formula	space group	system	theory	result	measured
Mn2SeS	P-6m2, #187	-	r²SCAN+rVV10	density 5.07 g/cm³; E_hull (compound itself excluded from the hull) 13 meV per atom; cohesive energy (E_coh) 4.18 eV per atom	-
cobalt dichloride	P21/c, #14	-	DFT-PBE	density 3.87 g/cm³; E_hull (compound itself excluded from the hull) 179 meV per atom; cohesive energy (E_coh) 3.06 eV per atom	CoCl2 (R-3m): cohesive energy = 3.47 eV per atom; CoCl2 (hexagonal, R-3m): density = 3.36 g/cm³ (298 K)
MnPtSi	Pnma, #62	without spin polarization	DFT (r2SCAN)	E_form -0.21 eV per atom	-
ZrTiO4	Cmcm	no spin	r²SCAN+U	density 4.07 g/cm³	ZrTiO4 (orthorhombic, Pbcn): density = 5.15 g/cm³ (theoretical density from unit cell)
RbGdPdO3	C2/m, #12	-	DFT (r2SCAN)	E_form -2.14 eV per atom	-
Mg3MoO6	R3, #146	-	DFT (r2SCAN)	magnetic moment per atom 0.00 μB per atom	-
Mg4Co2SiO8	I4/mmm	-	r²SCAN+U	volume per atom 9.7 Å3/atom	-
K2AgF4	P21/c	-	r²SCAN+rVV10	E_form -2.32 eV per atom	-
cuprous selenide	Cmcm, #63	-	DFT (r2SCAN)	volume per atom 17.8 Å3/atom	Cu2Se (F-43m): volume = 16.60 Å³/atom (diffraction)
KF	Fm-3m	-	r²SCAN+U	density 2.57 g/cm³	density = 2.481 g/cm³ (NaCl type, 293 K)
Sc3Zr2Ga3	P63/mcm, #193	-	DFT (r2SCAN)	volume per atom 20.9 Å3/atom	-
LiBr	F-43m	-	r²SCANh	volume per atom 25.0 Å3/atom	LiBr (Fm-3m): volume = 20.81 Å³/atom (diffraction)
GaCrF6	R-3	-	DFT-PBE	density 3.91 g/cm³; E_hull (compound itself excluded from the hull) 5 meV per atom; cohesive energy (E_coh) 4.33 eV per atom	-
Cs2KGaBr6	Fm-3m, #225	-	r²SCAN+rVV10	density 4.06 g/cm³; E_hull (compound itself excluded from the hull) 60 meV per atom; cohesive energy (E_coh) 3.04 eV per atom	-
caesium telluride	P42/mnm, #136	-	r²SCAN+rVV10	density 3.09 g/cm³; E_hull (compound itself excluded from the hull) 169 meV per atom; cohesive energy (E_coh) 2.44 eV per atom	Cs2Te (Pnma): density = 4.3 g/cm³ (pycnometric)
Sr2SeIBr	P21/m, #11	-	DFT-PBE	E_form -1.98 eV per atom	-